Simulation summary

Within DFT-PBEsol, a (0 0 1)-oriented surface of rock salt tin monoarsenide (No. 225) (11.4-Å-thick slab) (remark: doubtful) is found to have a surface energy of 0.49 J/m2.

Within DFT (LDA), a sheet of MnFeCl4 (manganese iron chloride) (No. 12) (1 monolayer) is found to have a cleavage energy of 0.22 J/m2.

A zinc substitutional on indium (site 1 of 2) in diindium trioxide (No. 61) (1/16 substitution) was studied in DFT-r2SCAN, where its net spin moment of the cell equals 1 μB and its largest spin moment on one atom equals 0.183 μB.

hcp elemental rhodium was studied in DFT-PBE (remark: doubtful), where its mean Fermi velocity equals 3.674 10⁵ m/s.

Within DFT-r2SCAN, a (11-20)-oriented surface of InGa3AlP5 (indium gallium aluminum phosphide) (No. 160) (7.8-Å-thick slab) is found to have a surface energy of 0.83 J/m2.

Within DFT-PBE, a (0001)-oriented surface of VAlO3 (vanadium aluminum oxide) (No. 148) (18.2-Å-thick slab) is found to have a theoretical band gap of 0.00 eV.

A (0 1 0)-oriented surface of WRuO4 (tungsten ruthenium oxide) (No. 65) (6.8-Å-thick slab) was studied in DFT-r2SCAN (remark: doubtful: it includes the strain energy of another functional's geometry), where its surface energy equals 1.26 J/m2.

Within RPBE, a (1 1 0)-oriented surface of intermetallic WMo4 (No. 87) (4.9-Å-thick slab) (remark: doubtful: it includes the strain energy of another functional's geometry) is found to have a surface energy of 3.11 J/m2.

A neutral rhodium-site vacancy in alpha-dirhodium trioxide (40 atoms per supercell) was studied in DFT-r2SCAN, where its net spin moment of the cell equals 3.002 μB and its largest spin moment on one atom equals 0.286 μB.

Within LAK, BP (P-6m2) is found to have a theoretical smallest direct gap of 1.048 eV. Experiment gives BP (F-43m) a smallest direct gap of 4.25 eV (film, photo- and electroreflectance).

Within LAK, a neutral silicon-site vacancy (site 1 of 4) in Ge3 Si4 Sn1 (No. 25) (pure-element reservoirs, 32-atom supercell) (remark: doubtful: it includes the strain energy of another functional's geometry) is found to have a formation energy of 3.62 eV.

Within DFT-PBE, a neutral Co vacancy (14-fold site) in Sr2Co2O5 (P4/mmm) (36-atom cell) is found to have a net spin moment of the cell of 20.12 μB and a largest spin moment on one atom of 2.313 μB.

Within DFT-PBEsol, the (110) surface of Co2FeAl (Fm-3m) (6.0 Å film) is found to have a theoretical band gap of 0.00 eV.

A (0 0 1)-oriented surface of barium carbonate (No. 62) (13.3-Å-thick slab) was studied in DFT (LDA), where its electron affinity equals 0.74 eV.

Within DFT-PBE, a (0 0 1)-oriented surface of zirconium diarsenide (No. 62) (18.0-Å-thick slab) is found to have a work function of 4.17 eV.

Within DFT-r2SCAN, Cd substituting for Al in Ba2AlTaO6 (Fm-3m) (1 in 4) (remark: doubtful) is found to have a net spin moment of the cell of 1 μB and a largest spin moment on one atom of 0.151 μB.

A neutral Ir vacancy in LaIrSi3 (I4mm) (25-atom cell) was studied in DFT-r2SCAN, where its mean outward shift of the defect site's first shell of neighbours equals -0.008 Å and its largest shift of a host atom equals 0.262 Å.

A calcium substitutional on scandium in RbScO2 (rubidium scandium oxide) (No. 194) (12.5% Ca doping, -4.5% biaxial strain in the (0001) plane) was studied in DFT-PBE, where its lattice constant a equals 3.137 Å, its lattice constant c equals 13.15 Å, its mean distance from the doped site to its 6 nearest neighbours equals 2.259 Å and its change in volume per atom equals 0.727 %.

Within DFT-PBEsol, Li4CaMgSi2 (lithium calcium magnesium silicide) (No. 160) is found to have a bulk modulus of 27 GPa.

Within DFT (LDA), a (11-20)-oriented surface of Ge2 Se1 Sn1 Te2 (No. 156) (8.4-Å-thick slab) is found to have a theoretical band gap of 0.55 eV.

Within DFT-PBEsol, a molybdenum substitutional on tungsten in NbWC (niobium tungsten carbide) (No. 156) (1/9 substitution) is found to have a lattice constant a of 3.080 Å, a lattice constant c of 4.755 Å, a mean distance from the doped site to its 3 nearest neighbours of 2.115 Å and a change in volume per atom of 0.001 %.

Ni2 P2 S3 Te3 (No. 8) was studied in DFT (LDA) (remark: without LO-TO splitting), where its highest zone-center phonon frequency equals 514 cm-1.

Within DFT-PBE, As1 Cs3 I9 Sb1 (No. 156) is found to have a lattice constant a of 8.559 Å and a lattice constant c of 10.49 Å.

WZ aluminium arsenide was studied in GFN1-xTB (tight binding), where its volume equals 21.7 Å³/atom. Experiment gives AlAs (F-43m) a volume of 22.67 Å³/atom (diffraction).